{"compound": "AlMoO4", "space_group": "C2/m", "method": "r2SCAN with independent particles and G0W0's gap, at long wavelengths", "independent-particle birefringence Δn in the long-wavelength limit": 0.469, "long-wavelength refractive index (IPA)": 2.43}
{"compound": "rutile titanium dioxide", "method": "r2SCAN with independent particles and HSE06's gap, at long wavelengths", "independent-particle birefringence Δn in the long-wavelength limit": 0.185, "long-wavelength refractive index (IPA)": 2.45, "measured": "size of the birefringence 0.28 (rutile, at 589 nm), refractive index 2.62 (rutile, smaller of the two principal indices)"}
{"compound": "Ti3O4", "space_group": "C2/m", "method": "r2SCAN+U with independent particles and r2SCAN+U's gap, at long wavelengths", "independent-particle birefringence Δn in the long-wavelength limit": 0.946, "long-wavelength refractive index (IPA)": 3.16}
{"compound": "orthorhombic Ga2Se3", "space_group": "Imm2", "method": "r2SCAN with independent particles and HSE06's gap, at long wavelengths", "independent-particle birefringence Δn in the long-wavelength limit": 0.088, "long-wavelength refractive index (IPA)": 2.65, "measured": "Ga2Se3 (F-43m): refractive index 2.7 (Wemple-DiDomenico fit to the index from reflectance below the gap)"}
{"compound": "La2AcRhO7", "space_group": "Cmcm", "method": "an independent-particle absorption spectrum (r2SCAN, shifted to HSE06's gap)", "independent-particle birefringence Δn in the long-wavelength limit": 0.124, "difference in optical absorption threshold between polarizations [eV]": 0.00, "long-wavelength refractive index (IPA)": 2.66, "ε_∞ (IPA)": 7.10, "maximum theoretical power conversion efficiency (PCE) of a solar absorber layer 50 nm thick [%]": 13.9, "computed optical absorption edge minus bandgap [eV]": 0.24}
{"compound": "DyHS", "space_group": "P-6m2", "method": "r2SCAN+rVV10 with independent particles and HSE06's gap, at long wavelengths", "independent-particle birefringence Δn in the long-wavelength limit": 0.033, "long-wavelength refractive index (IPA)": 2.62}
{"compound": "Bi2HfTiO7", "space_group": "Imma", "method": "r2SCAN with independent particles and HSE06's gap, at long wavelengths", "independent-particle birefringence Δn in the long-wavelength limit": 0.031, "long-wavelength refractive index (IPA)": 2.44}
{"compound": "GaSbHBr", "space_group": "P3m1", "method": "r2SCAN with independent particles and HSE06's gap, at long wavelengths", "independent-particle birefringence Δn in the long-wavelength limit": 0.552, "long-wavelength refractive index (IPA)": 2.55}